DFT results

- CaSrTeSe in P6_3mc: r²SCAN+rVV10 G-modulus 28 GPa, E-modulus 70 GPa
- V2O5 in P4/n: r2SCAN G-modulus 31 GPa, E-modulus 69 GPa
- NiTc3 in P6_3/mmc: r2SCAN G-modulus 162 GPa, E-modulus 414 GPa
- TaSn2 in Fddd: PBEsol G-modulus 56 GPa, E-modulus 144 GPa
- IrAlO4 in Cmmm: r2SCAN G-modulus 130 GPa, E-modulus 333 GPa
- WYCa5O5NF6 in P1: r²SCAN+rVV10 G-modulus 48 GPa, E-modulus 125 GPa
- Ca3SnSe4 in Pm-3m: r²SCAN+rVV10 G-modulus 34 GPa, E-modulus 84 GPa
- LaSiO3 in P2_1/c: r2SCAN G-modulus 50 GPa, E-modulus 131 GPa
- AlIn2RbCs2Se6 in C2: r²SCAN+rVV10 G-modulus 11 GPa, E-modulus 29 GPa
- FeCoH in P2/m: r2SCAN G-modulus 33 GPa, E-modulus 85 GPa
- Th3CsN4 in R-3m: r²SCAN+rVV10 G-modulus 45 GPa, E-modulus 118 GPa
- RuB2 in R-3m: r2SCAN G-modulus 191 GPa, E-modulus 475 GPa; vs lab value: RuB2 (Pmmn): Young's modulus 366 GPa (polycrystal, nanoindentation)
- Al4PbBaB4O14 in Amm2: r2SCAN G-modulus 39 GPa, E-modulus 103 GPa
- HgCaRb2F6 in P2_1/c: r2SCAN G-modulus 15 GPa, E-modulus 40 GPa
- ordered In0.5Al0.5S in C2/c: r²SCAN+rVV10 G-modulus 9 GPa, E-modulus 24 GPa
- Sc3RhS6 in Fdd2: r²SCAN+rVV10 G-modulus 38 GPa, E-modulus 95 GPa